| Compound | Space group | System | experiment | Theory | Remark | Result |
|---|---|---|---|---|---|---|
| ZrAuAl2 | P4/mmm | Pt substituting for Au, 1 in 8 | - | DFT (r2SCAN) | - | a-axis length 4.166 Å; cell length c 3.985 Å; avg. dopant–NN distance (12 neighbors) 2.866 Å; per-atom volume change ΔV/V$_0$ -0.559 % |
| orthorhombic Mg$_5$In$_6$Al (001) | Immm, orthorhombic | 13.6 Å thick | - | hybrid DFT (HSE06) | - | DOS within ~0.2 eV of E$_F$ 0.371 states/eV per atom |
| V2Pt3S3Se7 | - | neutral Se vacancy (site 6 of 7) in a sheet, 30-atom cell | - | DFT-PBEsol | doubtful: it relaxed to a cell whose proportions differ from the given one's by over 8% | net spin magnetic moment per cell 2.029 Bohr magnetons; max. atomic spin moment m$_s$ 0.662 Bohr magnetons |
| tetragonal CsMnF$_4$ | P4/n, tetragonal | neutral vacant F site (Va$_{\mathrm{F}}$) (3-fold site), 24-atom supercell | - | DFT (LDA) | - | net spin magnetic moment per cell 17 Bohr magnetons; max. atomic spin moment m$_s$ 4.762 Bohr magnetons |
| rhombohedral Pb$_3$Sn$_2$Se$_2$Te$_3$ | R3m, rhombohedral | - | - | hybrid DFT (HSE06) | - | theoretical band-gap energy 0.57 eV |
| Ti3B3N | Cmcm | (001) surface, 6.0 Å film | - | PET-MAD-S 1.6 (machine-learned potential) | - | surface energy γ 3.52 J m⁻² |
| InGa3Al2Sb6 | C2 | neutral Ga-on-Al antisite (site 2 of 2), 36-atom cell, from the pure elements | - | DFT (r2SCAN) | - | ΔE$_f$ 0.08 eV |
| orthorhombic germanium oxide (GeO$_2$) | Ima2, orthorhombic | neutral vacant O site (Va$_{\mathrm{O}}$) (site 2 of 3), 36-atom supercell, Ge-rich conditions | - | DFT (r2SCAN) | - | ΔE$_f$ 0.90 eV |
| Li3Ba2NbN4 | C2/c | (001) surface, 19.1 Å film | - | hybrid DFT (HSE06) | - | theoretical band-gap energy 2.38 eV |
| tetragonal Y$_2$Sc$_3$In$_2$N$_7$ | I4mm, tetragonal | C atom occupying a N lattice site (C$_{\mathrm{N}}$) (next to 1 In and 5 Sc), 7.14% C-doped | - | hybrid DFT (HSE06) | doubtful: the moment doesn't fit the electron count, so bands are partly filled on this k-mesh | theoretical width of the largest electronic gap close to E$_F$ 0.220 eV; theoretical ε(lowest unoccupied) − ε(highest occupied) 0.000 eV; net spin magnetic moment per cell 0.555 Bohr magnetons; max. atomic spin moment m$_s$ 0.169 Bohr magnetons |
| NiAu2In | I4/mmm | (100) surface, 4.0 Å film | - | hybrid DFT (HSE06) | doubtful: it includes the strain energy of another functional's geometry | surface energy γ 0.92 J m⁻² |
| YBiO2I2 | P4mm | sheet, 2 layers | - | rVV10 | - | cleavage energy E$_{cl}$ 0.35 J m⁻² |
| orthorhombic calcium dioxide (CaO$_2$) | Immm, orthorhombic | (001) slab, 6.8 Å thick | - | hybrid DFT (HSE06) | - | conduction band minimum below the vacuum level 0.83 eV |
| orthorhombic Ca$_2$CdO$_3$ (001) | Immm, orthorhombic | 20.0 Å thick | - | OFR2 | - | conduction band minimum below the vacuum level 1.82 eV |
| triclinic Sr$_3$Zn$_3$Ga (110) | P$\bar{1}$, triclinic | 8.4 Å thick | - | DFT-PBEsol | - | DOS within ~0.2 eV of E$_F$ 0.746 states/eV per atom |
| cubic VRh$_3$ | Pm$\bar{3}$m, cubic | - | - | DFT-PBEsol | - | DOS within ~0.4 eV of E$_F$ 0.730 states/eV per atom |
| cubic Ir$_7$Si | Fm$\bar{3}$m, cubic | neutral vacant Ir site (Va$_{\mathrm{Ir}}$) (next to 10 Ir and 2 Si), 32-atom supercell | - | DFT (r2SCAN) | doubtful: the k-mesh, or the interpolation on it, may be too coarse | DOS within ~0.4 eV of E$_F$ 0.758 states/eV per atom |
| MgCo6GaC2 | Fm-3m | neutral Co-on-Mg antisite, 40-atom cell | - | v2-sregTM | doubtful | net spin magnetic moment per cell 25.07 Bohr magnetons |
| Rh2Ga2Ge | P-3m1 | (10-10) surface, 3.6 Å film | - | DFT-PBEsol | doubtful | WF 4.55 eV |
| SiSn | I213 | (001) surface, 10.7 Å film, hydrogen-capped | - | r2SCAN+SOC | - | DOS within ~0.2 eV of E$_F$ 0.094 states/eV per atom |
| dihafnium silicide (Hf$_2$Si) | - | film with its surfaces parallel to the (100) planes, film thickness ~10 Å | - | hybrid DFT (HSE06) | doubtful: this k-mesh is coarse for a metal | WF 2.93 eV |
| monoclinic GeSi$_5$ (001) | P2/c, monoclinic | 16.4 Å film with H-terminated surfaces | - | DFT (LDA) | doubtful: the cell's symmetry or starting geometry may have kept it from a lower structure | conduction band minimum below the vacuum level 4.20 eV |
| Bi2Ir (001) | C2/m | 11.4 Å film | bulk Bi2Ir (monoclinic, P21/c): band gap 0 eV (a metal, no gap) | vdW-DF | - | theoretical band-gap energy 0.00 eV |
| monoclinic Pb$_2$SeTe (110) | P2/m, monoclinic | 11.5 Å thick | bulk PbSe0.5Te0.5 (alloy, Fm-3m): band gap 0.3 eV (300 K, optical gap) | HSE12 | - | theoretical band-gap energy 1.30 eV |